DFT results

With r2SCAN, we obtain for NiSb2 in Pnnm (remark: doubtful: it includes the strain energy of another functional's geometry) an energy of formation of -0.20 eV per atom. In experiments on NiSb2 (Pnnm), the formation enthalpy is -74.1 kJ/mol (ε).

Calculations on a sheet of Bi3Sb3Se4Te5 in Cm (1 layer) with optB88-vdW (remark: doubtful) yield an electron affinity of 4.51 eV.

With PBE, we obtain for a 2D sheet of Sn2Zr2S4Te3Se (remark: doubtful: it includes the strain energy of another functional's geometry) an energy of mixing from ZrSnS2Se2 and ZrSnS2Te2 as such sheets of 0.372 meV/atom.

With LDA, we obtain for Bi substituting for Te in Mo2S3Te in P3m1 (1 in 4) a theoretical gap between filled and empty levels of 0.000 eV.

With PBE0@PBE, we obtain for P substituting for As in wurtzite AlAs in P63mc (1 in 18) a theoretical widest gap near the Fermi level of 3.034 eV and a theoretical gap between filled and empty levels of 3.034 eV. When undoped AlAs (F-43m) is measured, the band gap is 2.2 eV (0 K).

Calculations on a (110) slab of CdSr (thickness of about 11 Å, with substitution of the outermost Sr by La) with optB88-vdW yield a density of states within about 0.2 eV of the Fermi level of 0.868 states/eV per atom.

Calculations on a (110)-oriented cubic InBTeF4 surface in F-43m, no. 216 (10.9-Å-thick slab) with PBE (remark: doubtful: the cells may differ in a second way, such as a distortion that only some of them made, so their differences needn't come from the stated change) yield an electron affinity of 7.13 eV.

Calculations on rhombohedral ZrHfN2I2 in R3m, no. 160 with LDA yield a mean electron mass of 0.95 electron masses.

With r2SCAN, we obtain for a (010)-oriented monoclinic Hf2CN surface in C2/m, no. 12 (4.9-Å-thick slab) (remark: doubtful) a density of states within about 0.2 eV of the Fermi level of 0.385 states/eV per atom.

Calculations on a 2D sheet of trigonal WSSe in P3m1, no. 156 (layer number N = 1) with PBE (remark: doubtful) yield an ionization potential of 5.77 eV.

Calculations on the (100) surface of HfO2 in Pca21 (10.5 Å film) with HSE03 (remark: doubtful: the cells may differ in a second way, such as a distortion that only some of them made, so their differences needn't come from the stated change) yield a theoretical band gap of 5.34 eV. Measurements on bulk HfO2 (amorphous) find a band gap of 5.7 eV (electron energy loss spectroscopy).

Calculations on neutral antisite Se on the W sublattice (Se(W)) in hexagonal MoWSe4 in P-6m2, no. 187 (24-atom host supercell) with PBE+D3(BJ) (remark: doubtful) yield a net spin moment of the cell of 0.118 μB and a largest spin moment on one atom of 0.050 μB.

Calculations on a (100)-oriented perovskite RhLaO3 surface (5.7-Å-thick slab) with LDA yield a theoretical band gap of 0.00 eV. Experiment gives bulk RhLaO3 (Pnma) a band gap of 1.6 eV.

With PBEsol, we obtain for a (11-20)-oriented rhombohedral GeSiCSn surface in R3m, no. 160 (5.6-Å-thick slab) a work function of 4.84 eV.

Calculations on monoclinic AlTi4Si4Ge3 in C2, no. 5 with PBE yield a density of states within about 0.4 eV of the Fermi level of 0.452 states/eV per atom and an energy of mixing from TiSiGe and TiAlSi in the Fdd2 structure of -11.65 meV/atom.

Calculations on an Al dopant on a Hg site (Al(Hg)) in hexagonal Hg3Mg5 in P63/mcm, no. 193 (substitution level 1/12) with MACE-MPA-0 (machine-learned potential) yield a substitution energy of 0.70 eV.

Calculations on cubic ScNaRbCsF6 in F-43m, no. 216 with revPBE (remark: doubtful) yield a hole mass (harmonic mean over directions) of 5.898 m_e.

Calculations on monoclinic Cd3MgS2Se2 in Cm, no. 8 with PBEsol yield a hole mass (harmonic mean over directions) of 0.269 m_e, a shear modulus (Hill average) of 16.17 GPa and a Young's modulus (Hill average) of 44.16 GPa.

Calculations on rhombohedral AlGa4Sb5 in R3m, no. 160 with PET-OMAD-S+D3(BJ) (machine-learned potential) yield an energy of formation of -0.06 eV per atom.

With SCAN, we obtain for a (110)-oriented body-centered cubic Nb surface (9.2-Å-thick slab) (remark: doubtful: it includes the strain energy of another functional's geometry) a surface energy of 2.16 J/m². In experiments on Nb (Im-3m), the mean surface energy is 2.1 J/m² (high temperature, near melting point).

With PBE, we obtain for a (100)-oriented tetragonal IrRe3 surface in I4/mmm, no. 139 (5.8-Å-thick slab) a theoretical band gap of 0.00 eV.

With PBEsol, we obtain for a (100)-oriented orthorhombic NbTaN2 surface in Imm2, no. 44 (8.8-Å-thick slab) a work function of 4.32 eV.

With HSE06@PBE, we obtain for monoclinic InPS4 in C2, no. 5 (biaxially strained by +0.75% in the (100) plane) a theoretical widest gap near the Fermi level of 3.337 eV and a theoretical gap between filled and empty levels of 3.337 eV. In experiments on unstrained InPS4 (I-4), the band gap is 3.44 eV.

With AM05, we obtain for a neutral vacant Te site (Va(Te)) (next to 2 La and 4 Te) in a sheet of YLaTe6 (32-atom supercell, elemental reference states) (remark: doubtful: it includes the strain energy of another functional's geometry) a defect formation energy of 0.69 eV.